Simulation summary

AgAuCuSbSe4 (I-4) | HSE | volume: 26 Å³ per atom
Hf2Ge (I4/mcm, No. 140), biaxial ε∥ = -1%, (001) plane | r²SCAN | strain normal to the (001) plane: 0.521 %
indium (Pm-3n, No. 223) | PBEsol+D3(BJ) | volume: 25 Å³ per atom [experimental value: In (I4/mmm): volume = 25.49 Å³/atom (diffraction)]
ThTlInF6 (P-6, No. 174) | SevenNet-l3i5 (machine-learned potential) | formation energy: -3.1 eV per atom
Pt10PbGe (P-1, No. 2) | HSE12 | calculated band gap: 0.0 eV
La4SnS3 (I4/mmm) | r2SCAN+D3(BJ) | formation energy: -2.1 eV per atom
WNb2Rh3 (P4/mmm, No. 123) | r2SCAN+rVV10 | formation energy: -0.3 eV per atom
MgCdInBi (Pmmm, No. 47) | vdW-DF-C09 | formation energy: 0.0 eV per atom
NaAg2TlCl6 (R3, No. 146) | HSE | lowest optical phonon at the zone centre (negative if imaginary): 31.08 cm⁻¹
Na2HgBi (Cmcm) | r²SCAN (remark: doubtful) | density of states within about 0.2 eV of the Fermi level: 0.290 states/eV per atom
NbW4 (I4/m) | HSE | density of states within about 0.2 eV of the Fermi level: 0.310 states/eV per atom | shear modulus (Hill average): 139.3 GPa | Young's modulus (Hill average): 361.6 GPa | elastic constant C11: 491.7 GPa | elastic constant C12: 213.1 GPa | elastic constant C13: 187.3 GPa
3C-SiC (F-43m), +1% biaxial strain in the (110) plane | Tersoff (force field) | volume: 10 Å³ per atom [experimental value: unstrained SiC (F-43m): volume = 10.35 Å³/atom (diffraction)]
Hg2Zn4S3Se3 (P3m1, No. 156), +2% uniaxial deformation along [0001] | HSE | volume: 24 Å³ per atom
Ni2Ir (P-6m2, No. 187) | HSE | net magnetic moment: 0.8 μB per atom
FeRu2Co3Ga6 (C2/m, No. 12) | SevenNet-l3i5 (machine-learned potential) | bulk modulus: 166 GPa
hexagonal iron germanide, -3.6% uniaxial deformation along [1-100] | rev-vdW-DF2 | density of states within about 0.2 eV of the Fermi level: 0.831 states/eV per atom | spin polarisation near the Fermi level: -53.19 % | largest spin moment on one atom: 1.617 μB [experimental value: unstrained FeGe (B35-type hexagonal kagome (CoSn type), P6/mmm): ordered moment = 1.5 μB (single crystal, for Fe, neutron scattering)]
CaGaSi (Pmmm, No. 47) | r²SCAN | density: 3.562 g/cm³ | mean distance to the nearest neighbour: 2.641 Å | lattice constant a: 4.104 Å | lattice constant b: 4.406 Å | lattice constant c: 7.111 Å | mean distance from the Ca site to its 12 nearest neighbours: 3.236 Å
ScTiN (P3m1, No. 156), lattice fixed to that of ScZrN | r²SCAN | resistivity times mean free path, ρλ (in the basal plane): 13.37 10⁻¹⁶ Ω m² | resistivity times mean free path, ρλ (along c): 19.48 10⁻¹⁶ Ω m²
KAsF4 (C2, No. 5) | r²SCAN (remark: without LO-TO splitting) | highest zone-center phonon frequency: 619 cm⁻¹
Ni2AgSb (Fm-3m) | MACE-MPA-0 (machine-learned potential) | longitudinal speed of sound in a polycrystal: 3.772 km/s | transverse speed of sound in a polycrystal: 1.145 km/s | elastic Debye temperature: 157.3 K
Ga2SeS (P1, No. 1) | LDA | calculated band gap: 1.0 eV
InGa2AlSb4 (P-42m), +1% biaxial strain in the (001) plane | r²SCAN | lowest optical phonon at the zone centre (negative if imaginary): 49.64 cm⁻¹
InSbS4 (P2/m, No. 10) | r2SCAN+D3(BJ) | calculated smallest direct gap: 0.980 eV
LuInOS (Cmme) | r2SCAN+D3(BJ) | volume: 19 Å³ per atom